Simulation summary

With r2SCAN, we obtain for Sb substituting for Se in TiSn3S6Se2 [C2] (1 in 4) a calculated gap between filled and empty levels of 0.000 eV.

Calculations on the (110) surface of ScIrBi [F-43m, #216] (6.8 Å thick film) with vdW-DF3-opt1 yield a work function of 4.16 eV.

With optB88-vdW, we obtain for Sc4WRu5 [P4/mmm, #123] a density of states within about 0.2 eV of the Fermi level of 0.570 states/eV per atom.

Calculations on the (100) surface of Ti3Zn2Ga [Cmmm, #65] (5.9 Å thick film) with HSE06 yield a work function of 3.94 eV.

With r2SCAN, we obtain for Rh5Pt [P-62m, #189] a lattice constant a of 4.690 Å and a lattice constant c of 4.421 Å.

Calculations on the point defect W_Cr in CrFeIr2 [Pmm2, #25] (1 out of 8) with rev-vdW-DF2 (remark: doubtful: it includes the strain energy of another functional's geometry) yield a substitution energy of 1.66 eV.

Calculations on the (101) surface of Ag4Cu [P4/mmm, #123] (8.4 Å thick film) with LDA (remark: doubtful: it includes the strain energy of another functional's geometry) yield a surface energy of 1.40 J/m2.

Calculations on a neutral Cu vacancy (13-fold site) in ScCu5Sn2 [P4/mmm] (32-atom cell) with PBEsol yield a density of states within about 0.4 eV of the Fermi level of 0.341 states/eV per atom.

Calculations on the point defect Vac_S^{×} (site 3 of 3) in NbW2S3Se3 [P3m1, #156] (36 atoms/cell) with r2SCAN+rVV10 (remark: doubtful: the cells may differ in a second way, such as a distortion that only some of them made, so their differences needn't come from the stated change) yield a density of states within about 0.4 eV of the Fermi level of 0.273 states/eV per atom.

Calculations on Sc4HfN5 [Immm] with PBEsol yield a lowest optical phonon at the zone centre (negative if imaginary) of 135.5 cm⁻¹.

With HSE06, we obtain for the point defect Hg_Cd^{×} in CdHgZn2S4 [I-4, #82] (relative to the pure elements, supercell of 32 atoms) (remark: doubtful: it includes the strain energy of another functional's geometry) a formation energy of 1.07 eV.

With HSE06, we obtain for a (010) film of Ga2PAs (t_film ≈ 14 Å, surface ∥ parent {11-20}_hex) a calculated band gap of 1.13 eV.

With LDA, we obtain for 1T-palladium diselenide a density of states within about 0.2 eV of the Fermi level of 0.421 states/eV per atom and a mean Fermi velocity of 5.112 10⁵ m/s.

Calculations on the (100) surface of CsPbCl2Br [P4/mbm, #127] (7.7 Å thick film) with N12-SX yield a calculated smallest direct gap of 3.751 eV. In the lab, bulk CsPbCl2Br (alloy, Pnma) shows a band gap of 2.88 eV.

Calculations on the (10-10) surface of Sr2RhGa6 [P-3m1, #164] (10.4 Å thick film) with r2SCAN (remark: doubtful: it includes the strain energy of another functional's geometry) yield a surface energy of 0.55 J/m2.

Calculations on neptunium diantimonide [Cmce, #64] with r2SCAN (remark: doubtful: it includes the strain energy of another functional's geometry) yield a formation energy of -0.62 eV/atom.

With MACE-MPA-0 (machine-learned potential), we obtain for the point defect Ge_Sn in BaAu2Sn [P63/mmc, #194] (1 out of 8) a substitution energy of 0.46 eV.

With HISS, we obtain for La4Fe4Si5Ge3 [Cm] a density of states within about 0.4 eV of the Fermi level of 0.333 states/eV per atom.

With PBEsol, we obtain for the point defect Vac_S^{×} (site 2 of 4) in CdHgSSe [Cm, #8] (32 atoms/cell) a calculated widest gap near the Fermi level of 0.514 eV and a calculated gap between filled and empty levels of 0.514 eV.

Calculations on the point defect S_Se (site 2 of 5) in a sheet of W2Mo3Se10 (1 out of 20) with HSE06 (remark: doubtful) yield an ionization energy of 5.68 eV.

Calculations on the (001) surface of InP [P42/mnm] (10.4 Å film) with vdW-DF3-opt2 yield an electron affinity of 4.71 eV. Measurements on InP (cubic, F-43m) find an electron affinity of 4.4 eV.

Calculations on the (11-20) surface of BaSrZnAl [R3m, #160] (4.5 Å thick film) with r2SCAN+SOC yield a work function of 2.59 eV.

With LDA, we obtain for the (010) surface of ZrSnO4 [C2/c, #15] (10.6 Å thick film) (remark: doubtful: it includes the strain energy of another functional's geometry) a surface energy of 1.14 J/m2.

With MACE-MPA-0 (machine-learned potential), we obtain for the point defect Ti_Te^{×} (site 3 of 3) in TiPt2Se3Te3 [P3m1, #156] (relative to the pure elements, supercell of 36 atoms) (remark: doubtful: it includes the strain energy of another functional's geometry) a formation energy of -0.30 eV.